compound, space group, case, method, remark, result, expt.
ZnCd3SSe2Te, No. 8, "+3% strain along the [010] axis, no transverse cell relaxation", HSE06, -, "calculated direct gap Eg,dir 1.397 eV; E_strained − E_unstrained 5.939 meV per atom; σ (uniaxial, tension positive) 2.222 GPa", -
Na3AsS4, Pmn21, on the lattice of Ag3AsS4, r2SCAN, -, "calculated direct gap Eg,dir 2.160 eV", -
Sc2BiSbO8, No. 65, -, PBEsol, -, volume per atom 12 A^3/atom, -
Si3C, No. 164, +1% strain applied along the [11-20] axis, HSE06, -, "D(E) averaged from about 0.2 eV below to about 0.2 eV above EF 0.119 states/eV per atom; E_strained − E_unstrained 0.656 meV per atom; σ (uniaxial, tension positive) 1.560 GPa", -
Li2GeF6, No. 162, -, r²SCAN+rVV10, -, volume per atom 9 A^3/atom, Li2GeF6 (P321): volume 10.48 Å³/atom (diffraction)
Ta2VB4, No. 71, -, RPA@r²SCAN, -, E_form -0.8 eV per atom, -
CsRbSn2Br6, No. 155, -, r²SCAN+D3(BJ)-ATM, -, harmonic mean of the directional hole effective masses 0.106 mₑ; highest phonon frequency at q = 0 for the cell used in the calculation 155.4 cm^-1, -
Sn2As2Te5, No. 164, -1% (0001) biaxial strain, LDA, without LO-TO splitting, highest phonon wavenumber at q = 0 (without LO–TO splitting) 187 cm^-1, -
MoGeSi, No. 189, -, optB88-vdW, -, volume per atom 16 A^3/atom, -
Sr3CaBr8, No. 139, +1.5% strain applied along the [001] axis, HSE06, -, volume per atom 33 A^3/atom, -
GeSbSe3, No. 148, -, rVV10, -, bulk modulus K 32 GPa, -
SiC, P3m1, "+3% uniaxial strain along [11-20], other dimensions held", HSE06, -, mean nearest-neighbour distance 1.890 Å; minimum first-shell distance around C 1.889 Å; longest center-to-vertex distance in the C coordination polyhedron 1.914 Å, -
Ca4AsP11, No. 1, -1% (100) biaxial strain, LDA, -, "calculated direct gap Eg,dir 1.230 eV", -
Hf2CrMn2Fe, No. 12, -, rVV10, doubtful: it includes the strain energy of another functional's geometry, E_form -0.2 eV per atom, -
AgZrZn2, Amm2, -, HSE06, -, D(E) averaged from about 0.2 eV below to about 0.2 eV above EF 0.388 states/eV per atom; mean Fermi speed 6.242 10⁵ m/s, -
Ga2AlAs3, No. 157, -, PBEsol, without LO-TO splitting, highest phonon wavenumber at q = 0 (without LO–TO splitting) 353 cm^-1, -